ordered Cd0.75Hg0.25Te (Pmm2); r2SCAN meta-GGA; formation energy: -0.47 eV/atom
C54 RuAl2; r2SCAN meta-GGA; lattice constant a: 4.707 Å; lattice constant b: 7.979 Å; lattice constant c: 8.783 Å; density: 6.244 g/cm³; mean distance to the nearest neighbour: 2.570 Å; shortest distance from Ru to its first shell of neighbours: 2.570 Å; vs expt.: a = 8.011, b = 4.716, c = 8.788 Å (orthorhombic TiSi2 type, ceramic, powder XRD, on the paper's own axes), density = 6.206 g/cm³ (X-ray)